B3As2Sb (I-4m2) by rMS-RPBEl => computed Eg^dir 1.060 eV
rhombohedral In₃Ga₄P₄As₃ (R3m), on the lattice of In3Al4P4As3 by r²SCAN => computed Eg^dir 0.430 eV
SrO (P63/mmc), on the lattice of BaO by HSE => computed Eg^dir 3.408 eV [expt.: SrO (Fm-3m): smallest direct gap 5.79 eV (at X, at an unstated temperature, by optical measurements, on a single crystal)]
monoclinic Sn₂OBr₂ (C2/m) by HSE => computed Eg^dir 3.110 eV
orthorhombic Cd₃ZnS₂Te₂ (Pmm2) by SOGGA11-X => computed Eg^dir 3.127 eV
monoclinic Mg₃CdO₄ (C2/m) by HSE => computed Eg^dir 4.402 eV
monoclinic AuNO₂F₆ (P2/m), at 1 GPa by HSE06+D3(BJ) => computed Eg^dir 4.369 eV
monoclinic Cu₂ZnSnSeSTe₂ (Cm) by HISS (remark: doubtful) => computed Eg^dir 0.897 eV